Calculated properties

Task: estimate the PBE+D3(BJ) result for Bi5SbSe4Te5 [Cm] (-2.4% biaxial strain in the (001) plane).
Answer: hole conductivity effective mass (directional harmonic mean) 0.218 m_e, E_strain 8.281 meV per atom and average in-plane normal stress (+ tensile, − compressive) -1.820 GPa

Q: What does DFT (PBE) give for La2Y2N3F3 [Pm, #6]?
A: The hole conductivity effective mass (directional harmonic mean) is 1.220 m_e.

Q: What does PBE+U give for SrCoNiF7 [C2, #5]?
A: The total magnetic moment per atom is 0.00 μB/atom.

Q: What does hybrid DFT (HSE06) give for SnSi3O8 [C2/m, #12] (9 GPa)?
A: The calculated lowest direct bandgap is 5.746 eV.

Q: What does DFT (PBEsol) give for MoTaW2 [P4/mmm]?
A: The heat of formation is -0.08 eV per atom.

Task: estimate the MACE-MPA-0 (machine-learned potential) result for Pt3Al [Pm-3m, #221].
Answer: mean atomic volume 15.1 Å³/atom

Task: estimate the HSEsol result for cubic BaZrO3 [Pm-3m] (+1.5% shear strain between [001] and [110]).
Answer: calculated lowest direct bandgap 4.787 eV
Experiment gives unstrained BaZrO3 (cubic perovskite, Pm-3m) a smallest direct gap of 4.86 eV (UV-visible transmittance).

Task: estimate the DFT (PBE) result for NiCu2Ru [P4/mmm, #123].
Answer: total magnetic moment per atom 0.42 μB/atom